DFT results

RbAu (Pm-3m) by DFT-PBE => crystal density 6.340 g cm⁻³, average nearest-neighbor distance 3.635 angstrom, cell parameter a 4.198 angstrom, avg. NN distance at the Rb site (8 neighbors) 3.635 angstrom [experiment: density = 6.78 g/cm³ (CsCl type), a = 4.098 Å (single crystal, single-crystal structure refinement)]
M-YTaO4 by DFT-PBEsol => crystal density 7.672 g cm⁻³, average nearest-neighbor distance 1.965 angstrom, cell parameter a 6.928 angstrom, length of lattice vector b 10.88 angstrom, c-axis length 5.039 angstrom, cell angle beta (conventional cell) 130.5 degrees [experiment: b = 10.931 Å (powder X-ray diffraction, on the paper's own axes); YTaO4 (phase not stated): density = 7.5 g/cm³ (Nb-activated phosphor)]
Sn2CdO3 (P4/nmm) by rev-vdW-DF2 => crystal density 5.789 g cm⁻³, average nearest-neighbor distance 2.244 angstrom, cell parameter a 4.000 angstrom, c-axis length 14.26 angstrom, avg. NN distance at the Cd site (4 neighbors) 2.186 angstrom
rock-salt CaTe, +2% uniaxial strain along [001] by DFT-PBEsol => crystal density 4.389 g cm⁻³, average nearest-neighbor distance 3.142 angstrom, min. Ca–1NN distance 3.142 angstrom, largest Ca–ligand distance in the first coordination shell 3.213 angstrom, average Poisson strain -0.251 % [experiment: unstrained CaTe (B1, Fm-3m): density = 4.33 g/cm³]
AlRhCo2 (Pmmm) by DFT-PBEsol => crystal density 8.688 g cm⁻³, average nearest-neighbor distance 2.527 angstrom, cell parameter a 2.621 angstrom, length of lattice vector b 3.556 angstrom, c-axis length 5.081 angstrom, avg. NN distance at the Al site (14 neighbors) 2.697 angstrom
Ga4AlAs5 (I-4m2) by DFT-PBE => crystal density 4.762 g cm⁻³, average nearest-neighbor distance 2.487 angstrom, cell parameter a 4.069 angstrom, c-axis length 28.66 angstrom, avg. NN distance at the As site (4 neighbors) 2.489 angstrom
ordered Si0.75Ge0.25O2 (Pmmm) by DFT-r2SCAN => crystal density 4.818 g cm⁻³, average nearest-neighbor distance 1.781 angstrom, cell parameter a 2.724 angstrom, length of lattice vector b 5.990 angstrom, c-axis length 6.017 angstrom, avg. NN distance at the Si site (6 neighbors) 1.793 angstrom
HfMoN2 (P4/mmm) by DFT-r2SCAN => crystal density 11.59 g cm⁻³, average nearest-neighbor distance 2.208 angstrom, cell parameter a 3.122 angstrom, c-axis length 4.445 angstrom, avg. NN distance at the Hf site (6 neighbors) 2.213 angstrom
PbSiGeC (R3m) by DFT-PBE => crystal density 6.460 g cm⁻³, average nearest-neighbor distance 2.133 angstrom, cell parameter a 3.874 angstrom, c-axis length 18.98 angstrom, avg. NN distance at the Pb site (3 neighbors) 2.382 angstrom
BaPbHf2O6 (P4/mmm) by DFT-PBEsol => crystal density 9.286 g cm⁻³, average nearest-neighbor distance 2.240 angstrom, cell parameter a 4.148 angstrom, c-axis length 8.290 angstrom, avg. NN distance at the Ba site (12 neighbors) 2.937 angstrom
BaLi2SnSe4 (I-4) by DFT-PBE => crystal density 4.085 g cm⁻³, average nearest-neighbor distance 2.640 angstrom
ordered Cd0.6Zn0.4O (R-3m) by DFT-PBE => crystal density 7.500 g cm⁻³, average nearest-neighbor distance 2.266 angstrom, cell parameter a 3.236 angstrom, c-axis length 40.12 angstrom, avg. NN distance at the Cd site (6 neighbors) 2.364 angstrom